Q: What does PBEsol give for BeGaAlTe4 [I-4] (+0.8% (001) biaxial strain)?
A: The volume per atom is 28.2 A^3/atom.

Q: What does PBEsol give for Cs2K2H3Br [Pmmm]?
A: The volume per atom is 32.2 A^3/atom.

Task: estimate the PBEsol result for CaPb4Se3S2 [Cm].
Answer: volume per atom 26.8 A^3/atom

Task: estimate the r2SCAN result for Cu2InGaSe4 [I-4] (+1% [110] uniaxial strain).
Answer: volume per atom 23.3 A^3/atom

Task: estimate the r2SCAN-L result for Ba2IrO3 [Immm].
Answer: volume per atom 17.5 A^3/atom

Task: estimate the AM05 result for La3P2S [Immm].
Answer: volume per atom 26.0 A^3/atom

In experiments on unstrained Ge (Fd-3m), the volume is 22.63 Å³/atom (diffraction).
Task: estimate the GFN1-xTB (tight binding) result for hexagonal-diamond Ge [P63/mmc] (+1% [1-100] uniaxial strain).
Answer: volume per atom 24.5 A^3/atom

Task: estimate the LDA result for Y2GeCl2 [C2/m].
Answer: volume per atom 24.1 A^3/atom

Q: What does BEEF-vdW give for Ba2IrZnN [P4/mmm]?
A: The volume per atom is 26.2 A^3/atom.

Q: What does PET-OMAD-S (machine-learned potential) give for Mg2SnSiP4 [I-4]?
A: The volume per atom is 22.7 A^3/atom.

Task: estimate the vdW-DF3-opt1 result for TaW2Ge6 [C222].
Answer: volume per atom 15.4 A^3/atom

Q: What does PBEsol give for TiPtSi [P63mc]?
A: The volume per atom is 15.0 A^3/atom.

Q: What does r2SCAN give for SrOs2O6 [P-31m] (+0.5% (0001) biaxial strain)?
A: The volume per atom is 13.9 A^3/atom.

Task: estimate the PBEsol result for BaCd2S3 [Immm].
Answer: volume per atom 23.5 A^3/atom

In the lab, HfGa2 (I41/amd) shows a volume of 17.36 Å³/atom (diffraction).
Task: estimate the PET-OMAD-S (machine-learned potential) result for HfGa2 [Cmcm].
Answer: volume per atom 17.4 A^3/atom

Q: What does SevenNet-0 (machine-learned potential) give for Ga2Al3PN4 [R3m]?
A: The volume per atom is 12.7 A^3/atom.

Task: estimate the LDA result for TlTaF6 [R-3m].
Answer: volume per atom 15.0 A^3/atom

Q: What does PBEsol give for InAlS3 [R3c]?
A: The volume per atom is 19.2 A^3/atom.

In the lab, ZrPtGe (Pnma) shows a volume of 16.91 Å³/atom (295 K, diffraction).
Q: What does PET-OMat-S (machine-learned potential) give for ZrPtGe [P63mc]?
A: The volume per atom is 18.2 A^3/atom.

Task: estimate the HSEsol result for TaNi5 [F-43m] (-1.2% [111] uniaxial strain).
Answer: volume per atom 11.1 A^3/atom

Task: estimate the vdW-DF-cx result for CaMg3H4N4 [P2].
Answer: volume per atom 10.5 A^3/atom

Q: What does HSE06 give for Ag2Cu3 [C2/m]?
A: The volume per atom is 14.4 A^3/atom.

Task: estimate the PBEsol result for Co4Ni6CuAg [I4/mmm].
Answer: volume per atom 11.0 A^3/atom

Q: What does PBEsol give for Ac2Lu2Te5S [Cm]?
A: The volume per atom is 31.4 A^3/atom.